Experimentally, unstrained SiO2 (P63/mmc) has a volume of 15.23 Å³/atom (diffraction). When β-tridymite SiO$_{2}$ ((0001)-plane biaxial strain: -2.4%) is calculated with Vashishta (force field), the atomic volume is 16.5 Å3/atom.